r2SCAN meta-GGA gives Mg2Ru2Ge [P4/mbm, #127] a local magnetic moment on Ru of 0.30 μ_B.

r2SCAN meta-GGA gives WRh5Ga4 [P4/mmm, #123] a W 5d electron count per atom (filled states) of 4.8, an EF-referenced center of mass of the occupied W 5d partial DOS of -3.07 eV, a Rh 4d electron count per atom (filled states) of 8.4, an EF-referenced center of mass of the occupied Rh 4d partial DOS of -3.14 eV, a Ga 4s electron count per atom (filled states) of 1.0 and an EF-referenced center of mass of the occupied Ga 4s partial DOS of -8.15 eV.

r2SCAN meta-GGA gives La2PdPt [P21/m] an elastic constant C44 of 26.0 GPa, an elastic constant C55 of 18.0 GPa, an elastic constant C66 of 30.8 GPa, an elastic constant C15 of 1.6 GPa, an elastic constant C25 of 3.0 GPa and an elastic constant C35 of -3.5 GPa.

r2SCAN meta-GGA predicts that KAgH2 [I-42d, #122] has an energy spacing of the two uppermost valence bands of 0.48 eV.

r2SCAN meta-GGA gives Ba2RhPt3Ge4 [P-4m2, #115] an average QTAIM atomic volume of Ba of 23.6 Å^3, an average QTAIM atomic volume of Rh of 20.3 Å^3, an average QTAIM atomic volume of Pt of 24.1 Å^3 and an average QTAIM atomic volume of Ge of 16.9 Å^3.

r2SCAN meta-GGA gives YSc2S3 [P-3m1, #164] a nearest-neighbour Sc–S distance of 2.62 Å and a nearest-neighbour Y–S distance of 2.74 Å.

r2SCAN meta-GGA predicts that Mg4Ir2GeSi [P-6m2, #187] has a N(EF) including spin-orbit coupling of 0.24 per eV per atom.

r2SCAN meta-GGA predicts that Cs3Pb2P7O21 [P-1, #2] has a computed E_gap of 5.5 eV.

r2SCAN meta-GGA gives Li2CrVS4 [C2/m, #12] a net magnetic moment μ of 0.0 μB/atom.

r2SCAN+U gives PbIn2NpBr8 [P2/m, #10] a nearest-neighbour Np–Br distance of 2.72 Å, a nearest-neighbour Pb–Br distance of 3.01 Å and a nearest-neighbour In–Br distance of 3.05 Å.

r2SCAN+U predicts that U2Ta6O19 [Cmcm, #63] has a V/N of 13 A^3/atom. Experiment gives U2Ta6O19 (P63/mcm) a volume of 12.51 Å³/atom (diffraction).

r2SCAN meta-GGA gives NaEuFeH6 [F-43m, #216] a net magnetic moment μ of 0.0 μB/atom.

r2SCAN meta-GGA gives MgPt6Sb [P4/mmm, #123] an absorption cross section per particle volume (C_abs/V) for a small sphere immersed in water, 400 to 700 nm of 9.7 μm²/μm³ and an absorption cross section per particle volume (C_abs/V) for a small sphere immersed in water, 700 to 1350 nm of 2.7 μm²/μm³.

r2SCAN+rVV10 shifted to the HSE06 gap predicts that FrZnCmSe3 [Cmcm, #63] has a refractive index extrapolated to infinite wavelength of 2.34, an electronic dielectric constant of 5.47, a n(589 nm) of 2.48, a long-wavelength birefringence of 0.125, a Δn(589 nm) of 0.163 and an Abbe number of 11.

r2SCAN+rVV10 predicts that C24H16Cl4I2N4O4Ru2 [P-1] has a V/N of 13 A^3/atom.

r2SCAN meta-GGA gives Sc2Zn3In3 [P-6m2, #187] an optical reflectivity R at 450 nm of 52 %, an optical reflectivity R at 550 nm of 59 %, an optical reflectivity R at 633 nm of 63 % and an optical reflectivity R at 650 nm of 63 %.

r2SCAN+rVV10 predicts that TlZnInCl4 [P21/m, #11] has an elastic constant C11 of 29.2 GPa, an elastic constant C12 of 9.0 GPa, an elastic constant C13 of 13.1 GPa, an elastic constant C22 of 34.2 GPa, an elastic constant C23 of 10.3 GPa and an elastic constant C33 of 35.0 GPa.

r2SCAN meta-GGA predicts that Fe5Al4 [I4/mmm, #139] has a mean Bader effective charge QB of Fe of -0.73 e and a mean Bader effective charge QB of Al of 0.91 e.

r2SCAN meta-GGA predicts that Fe5Rh2Pd2 [C2/m, #12] has a V/N of 13 A^3/atom.

r2SCAN meta-GGA predicts that Y3PtAu2 [P4/mmm, #123] has a (ρλ)_max (worst transport axis) of 13.8 ×10⁻¹⁶ Ω m².

r2SCAN meta-GGA predicts that NiPd4In [C2/m, #12] (remark: metallic, and in good metals electrons carry most of the heat) has a Pugh ratio (K/G) of 3.54, a longitudinal acoustic velocity of 4.52 km/s, a speed of sound (transverse waves) of 2.05 km/s, a Debye-averaged speed of sound of 2.31 km/s, a T_Debye of 279 K and a minimum lattice thermal conductivity of 0.79 W/(m K).

r2SCAN meta-GGA predicts that CaGa2S4 [Fddd] has a mean Bader effective charge QB of Ca of 1.59 e, a mean Bader effective charge QB of Ga of 1.32 e and a mean Bader effective charge QB of S of -1.06 e.

HSE06 hybrid DFT predicts that LaAg2ZnF8 [P-1, #2] has a computed E_gap of 0.0 eV.

r2SCAN meta-GGA gives Sc3Rh4Ga [R-3m, #166] a (ρλ)_max (worst transport axis) of 51.4 ×10⁻¹⁶ Ω m².